Calculations on wurtzite CdSe (P63mc) (on the r2SCAN+rVV10 structure) with QSGW yield a calculated band gap of 2.33 eV. Measurements on it find a band gap of 1.74 eV (α, 298 K).
Calculations on hausmannite (trimanganese tetroxide) with RPBE yield an a of 5.799 Å and a unit-cell parameter c of 9.844 Å. As measured, it has a = 5.759, c = 9.466 Å (powder, 300 K, time-of-flight neutron diffraction).
With revPBE, we obtain for monoclinic GaTe (C2/m) (remark: it relaxed far from the starting structure; of the electrons alone, at long wavelengths) an optical refractive index of 2.40 and an optical anisotropy Δn of 1.08.
With AM05, we obtain for marcasite-type iron diselenide a compression modulus of 138 GPa. In experiments on it, the bulk modulus is 114.1 GPa (marcasite-type orthorhombic, single crystal, 300 K, single-crystal X-ray microdiffraction in diamond anvil cell).
With G0W0@r2SCAN, we obtain for Hg7InS6Cl5 (#2) (r2SCAN+rVV10 optimized structure) a calculated smallest direct gap of 2.82 eV.
Calculations on Tl2SnS3 (#12) with r2SCAN meta-GGA yield a binding energy per atom relative to free atoms of 3.20 eV atom⁻¹.
Calculations on CeRhAs (#62) with r2SCAN meta-GGA yield a spin magnetic moment of Ce of 0.37 Bohr magnetons.
Calculations on kagome Fe3Sn2 with DFT (PBE) yield a spin magnetic moment of Fe of 2.16 Bohr magnetons. Measurements on it find an ordered moment of 2.02 μB (rhombohedral, for Fe, 4.2 K).